DFT results

beta-cristobalite SiO$_{2}$ (I$\bar{4}$2d, tetragonal), at 8 GPa / GGA-PBEsol / cell volume per atom 11.7 A^3/atom; vs experimental value: SiO2 (P3221) at ambient pressure: volume = 13.03 Å³/atom (diffraction)
MoP (P$\bar{6}$m2, hexagonal), under uniaxial strain of +0.75% in the [1$\bar{1}$00] direction / GGA-PBEsol / cell volume per atom 14.2 A^3/atom; vs experimental value: unstrained MoP (P-6m2): volume = 14.35 Å³/atom (diffraction)
HfRh2In (Fm-3m) / PET-OMAD-S (machine-learned potential) / cell volume per atom 16.4 A^3/atom
antifluorite Na$_{2}$Se / GGA-PBEsol / cell volume per atom 26.0 A^3/atom; vs experimental value: volume = 26.31 Å³/atom (diffraction)